## ordered In0.75Ga0.25N (#156)
MACE-MPA-0+D3(BJ) (machine-learned potential) results
atomic volume: 15 A^3/atom

## La2LuAl3O9 (P-3m1)
GGA-PBE results
atomic volume: 11 A^3/atom

## GeSi2O6 (#5)
DFT-LDA results
atomic volume: 12 A^3/atom

## Ti5SiN8 (R-3m), at 10 GPa
MACE-MPA-0+D3(BJ) (machine-learned potential) results
atomic volume: 10 A^3/atom

## TiSiO4 (P-6m2)
rigid-ion Morse (force field) results
atomic volume: 20 A^3/atom

## In3P2As (P3m1)
GFN1-xTB (tight binding) results
atomic volume: 27 A^3/atom

## NbWTi2O8 (#71)
r2SCAN meta-GGA results
atomic volume: 11 A^3/atom

## lead(II) pyrovanadate (Pb2V2O7) (#74)
PBE+U results
atomic volume: 13 A^3/atom
experimental value: Pb2V2O7 (P21/c): volume 14.86 Å³/atom (diffraction)

## NaTlZn2F6 (#25), external pressure of 2.5 GPa
GGA-PBEsol results
atomic volume: 13 A^3/atom

## Co2Pt2PdNi (#12), biaxially strained by +0.5% in the (001) plane
MACE-MPA-0 (machine-learned potential) results
atomic volume: 14 A^3/atom

## ordered Ta0.2Nb0.8N (#12)
PET-OMat-S (machine-learned potential) results
atomic volume: 11 A^3/atom

## B6N5As (#189)
DFT-LDA results
atomic volume: 10 A^3/atom

## YAg4In (#216), biaxially strained by -0.5% in the (001) plane
DFT-LDA results
atomic volume: 19 A^3/atom

## stannous oxide (SnO) (#31)
PBE+D3 results
remark: doubtful: it relaxed to a cell whose proportions differ from the given one's by over 8%
atomic volume: 20 A^3/atom
experimental value: SnO (P4/nmm): volume 18.13 Å³/atom (296 K, diffraction)

## SnGeSi2O8 (#44), +1.5% [010] uniaxial strain
GGA-PBEsol results
atomic volume: 9 A^3/atom

## AlInGa2As4 (#115), -0.75% [110] uniaxial strain
MACE-MPA-0 (machine-learned potential) results
atomic volume: 25 A^3/atom